First-principles data

At the DD-r2SCANH level, NaB2F7 (space group C2, No. 5) shows a theoretical E_gap of 15.89 eV. At the r2SCAN+D4 level, AsI3 (space group C2/c, No. 15) shows a total magnetic moment per atom of 0.00 μ_B/atom. At the DFT-HSE06 level, SrCaPb (space group F-43m) shows an E_f of -0.61 eV/atom. At the DFT-HSE06 level, RuO(PO4) (space group C2/c) shows a theoretical min. direct gap of 1.98 eV. At the r2SCAN+rVV10 level, CsSCN (space group Pnma, No. 62) shows a B0 of 17 GPa. In experiments on CsSCN (Pnma), the bulk modulus is 13.2 GPa (adiabatic). According to DFT-PBE, cubic MnCsCl3 has a largest local moment of 4.32 Bohr magnetons, a magnetisation μ0M of 0.00 T and an energy gain of the FM state over the most stable alternative spin configuration of -86 meV per magnetic atom. According to HSEsol, HfIBr2 (space group Amm2, No. 38) has an E_f of -1.34 eV/atom. According to r2SCAN+rVV10, lead oxide (Pb3O4) (space group C2/m, No. 12) has a formation energy with respect to competing phases of 30 meV/atom.